DFT results

We ran r2SCAN+rVV10 on CsMnI<sub>3</sub> (P6<sub>3</sub>/mmc, no. 194) and found that its largest atomic moment is 4.51 μB, its magnetisation is 0.00 T and its lead of parallel spins over the best other order is -35 meV per magnetic atom. Experimentally, CsMnI3 (P63/mmc) has an ordered moment of 3.7 μB (for Mn, at a low temperature, by neutron scattering).
When TlVCl3 (P63/mmc) is calculated with r2SCAN+rVV10, the largest atomic moment is 2.35 μB, the magnetisation is 0.00 T and the lead of parallel spins over the best other order is -172 meV per magnetic atom.
We ran r2SCAN+rVV10 on Na<sub>2</sub>WTcO<sub>6</sub> (P2<sub>1</sub>/c, no. 14) and found that its largest atomic moment is 1.12 μB, its magnetisation is 0.00 T, its size of the spin polarisation at Fermi level is 0.0 % and its lead of parallel spins over the best other order is -233 meV per magnetic atom.
When Li12LaMg16 (I-43m) is calculated with r2SCAN meta-GGA, the largest atomic moment is 0.46 μB, the magnetisation is 0.00 T, the size of the spin polarisation at Fermi level is 0.0 % and the lead of parallel spins over the best other order is -24.3 meV per magnetic atom.
When SrMnO<sub>4</sub> (I4<sub>1</sub>/amd, no. 141) is calculated with r2SCAN meta-GGA, the largest atomic moment is 0.81 μB, the magnetisation is 0.13 T, the size of the spin polarisation at Fermi level is 100 % and the lead of parallel spins over the best other order is 19 meV per magnetic atom.
When NiAl<sub>3</sub>O<sub>6</sub> (P1, no. 1) is calculated with r2SCAN+U (remark: the magnetic order is undecided), the largest atomic moment is 0.99 μB, the magnetisation is 0.13 T and the lead of parallel spins over the best other order is 1 meV per magnetic atom.
We ran r2SCAN+U on Sr<sub>2</sub>FeTaO<sub>6</sub> (I4/m, no. 87) and found that its largest atomic moment is 4.03 μB, its magnetisation is 0.00 T and its lead of parallel spins over the best other order is -23 meV per magnetic atom.
We ran r2SCAN+U on LiCoCrO3 (C2/m) and found that its largest atomic moment is 2.61 μB, its magnetisation is 1.29 T and its lead of parallel spins over the best other order is 7 meV per magnetic atom.